Crystal; Symmetry; expt.; Method; Volume [Å³/atom]
Li3N (trilithium nitride); P63/m; Li3N (P6/mmm): volume 11.36 Å³/atom (diffraction); r2SCAN; 10.3
Rb3Cu3As2; P63mc; -; r²SCAN+rVV10; 29.4
CaZnSi; P-6m2; -; r2SCAN; 21.2
Hf2Pb2S; P-3m1; -; r2SCAN; 24.5
CrZrO5; P4/n; -; r²SCAN+rVV10; 13.4
NdCuO2; R-3m; volume 16.99 Å³/atom (diffraction); r2SCAN; 17.2
palmierite-type Ba3Nb2O8; -; volume 17.29 Å³/atom (diffraction); r2SCAN; 17.4
BaAg2Al2; I4/mmm; -; PBE; 24.3